crystal & space group & system & method & remark & result & lab value \\
\hline
NaBC & P-6m2, hexagonal & - & LDA & - & atomic volume 9.2 Å3/atom & - \\
Tl2BaPtO4 & I-4m2 & - & optB88-vdW & - & atomic volume 17.9 Å3/atom & - \\
SeO$_3$ & Pnna, orthorhombic & - & PBEsol & doubtful & mean high-frequency relative permittivity 5.349; directionally averaged long-wavelength refractive index 2.313 & - \\
Pt$_2$Pd$_3$ intermetallic & I4/mmm, tetragonal & - & r2SCAN-L & - & ΔE$_f$ -0.03 eV per atom & - \\
AlB4N5 & I-4m2 & - & PBEsol+D3(BJ) & doubtful: it includes the strain energy of another functional's geometry & ΔE$_f$ -1.27 eV per atom & - \\
4H-GeC & P6$_3$mc, hexagonal & - & M05 & - & computed minimum direct energy gap 5.037 eV & - \\
Pt$_5$Mg intermetallic & P4/mmm, tetragonal & constrained to the Pt$_5$Ag lattice & PBEsol & - & mean density of states in a window of roughly ±0.2 eV centred on E$_F$ 1.227 states/eV per atom & - \\
calcium titanium copper germanide CaTiCu$_2$Ge & I-4m2, tetragonal & - & HISS & - & atomic volume 17.8 Å3/atom & - \\
barium selenide BaSe$_3$ & P-42$_1$m, tetragonal & at a pressure of 1.5 GPa & r2SCAN & - & cell parameter a 7.268 angstrom; lattice parameter c 4.210 angstrom; theoretical density 5.588 g/cm^3; nearest-neighbor distance averaged over all atoms 2.617 angstrom; min. Ba–1NN distance 3.337 angstrom; longest Ba bond length in the first coordination shell 4.210 angstrom & BaSe3 (BaS3 type, P-421m) at ambient pressure: density = 5.52 g/cm³ (X-ray powder diffraction); BaSe3 (P-421m) at ambient pressure: a = 7.28, c = 4.25 Å (powder, Guinier X-ray diffraction) \\
AuPdAgIn intermetallic & Pmmm, orthorhombic & - & PBEsol & - & atomic volume 16.9 Å3/atom & - \\
ordered SrSe$_{0.5}$Te$_{0.5}$ & P4/mmm, tetragonal & - & r2SCAN & - & theoretical density 4.594 g/cm^3; nearest-neighbor distance averaged over all atoms 3.255 angstrom; cell parameter a 4.604 angstrom; lattice parameter c 6.511 angstrom; shortest interatomic distance involving Sr 3.255 angstrom & - \\
Mg3ZnO4 & P3m1 & -2% uniaxial strain along [0001] & PBEsol on HSE06 bands with spin–orbit coupling & - & isotropic average of the electron mobility at T = 300 K 177.3 cm² V⁻¹ s⁻¹; electron mobility parallel to the applied stress at 300 K 124.4 cm² V⁻¹ s⁻¹; mean electron mobility transverse to the applied stress at 300 K 203.7 cm² V⁻¹ s⁻¹ & - \\
scandium titanium silicide ScTi$_2$Si$_2$ & P4/mbm, tetragonal & - & HSE06 & - & atomic volume 16.1 Å3/atom & - \\
VPtGa$_2$ intermetallic & P4/mmm, tetragonal & - & r2SCAN & - & in-plane ρλ product 12.20 10⁻¹⁶ Ω m²; ρλ product along [001] 9.111 10⁻¹⁶ Ω m² & - \\
Zr$_2$TaRh$_9$ intermetallic & P-3m1, trigonal & - & r2SCAN & - & atomic volume 14.9 Å3/atom & - \\
ZnCN$_2$ & I-42d, tetragonal & - & AM05+U & - & computed E$_g$ 3.80 eV & band gap = 4.32 eV (indirect gap) \\
hafnium zirconium molybdenum nitride HfZr$_2$MoN$_4$ & Pmmm, orthorhombic & - & BEEF-vdW & - & mean density of states in a window of roughly ±0.2 eV centred on E$_F$ 0.387 states/eV per atom & - \\
calcium gallium hydride CaGaH$_5$ & F-43m, cubic & - & MS2 & - & hole conductivity effective mass (directional harmonic mean) 0.515 m_e & - \\
Ba$_2$Au intermetallic & Cmce, orthorhombic & - & HSE06 & - & mean density of states in a window of roughly ±0.2 eV centred on E$_F$ 0.850 states/eV per atom & - \\
Ni$_2$In$_3$ intermetallic & P-3m1, trigonal & uniaxially strained by -1.6% along [11-20] & PBEsol & - & minimum optical phonon frequency ω$_{min}$ at the Γ point (imaginary modes negative) 110.0 cm⁻¹ & - \\
strontium copper nickel phosphide SrCuNiP$_2$ & I-4m2, tetragonal & - & PBEsol & - & B$_0$ 107 GPa & - \\
scandium gallium aluminum phosphide ScGa$_4$AlP$_6$ & P3m1, trigonal & - & AM05 & doubtful: it includes the strain energy of another functional's geometry & ΔE$_f$ -0.48 eV per atom & - \\
Cd3Hg2S4Te & Imm2 & - & PET-MAD-S 1.6 (machine-learned potential) & - & B$_0$ 53 GPa & - \\
Ti$_2$RhCuAl$_2$ intermetallic & P-6m2, hexagonal & - & TM & - & atomic volume 14.5 Å3/atom & - \\
WV3N4 & Cmm2 & - & r2SCAN & - & ρ(300 K) 10.7 micro-ohm cm & - \\
Mg$_2$AgAl intermetallic & P6$_3$/mmc, hexagonal & - & LDA & doubtful: it includes the strain energy of another functional's geometry & ΔE$_f$ -0.13 eV per atom & - \\
hafnium gallium antimonide Hf$_2$GaSb$_3$ & P-4m2, tetragonal & - & HISS & - & atomic volume 21.8 Å3/atom & - \\
MgAg$_3$ intermetallic & P6$_3$/mmc, hexagonal & constrained to the PdAg$_3$ lattice & PBEsol+SOC & - & mean density of states in a window of roughly ±0.2 eV centred on E$_F$ 0.261 states/eV per atom & - \\
CdLaZnIn2 & I-4m2 & - & r2SCAN & - & ΔE$_f$ -0.42 eV per atom & - \\
Eu3InO & Pm-3m & - & HSE06 & - & mean density of states in a window of roughly ±0.2 eV centred on E$_F$ 0.443 states/eV per atom; spin polarization near the Fermi level -79.40 %; highest spin magnetic moment among all atomic sites 6.907 Bohr magnetons & - \\
ordered Na$_{0.5}$Rb$_{0.5}$O & Imm2, orthorhombic & - & PBEsol & - & computed minimum direct energy gap 1.940 eV & - \\
Bi2S2Te & I4/mmm & - & LDA & - & atomic volume 26.2 Å3/atom & - \\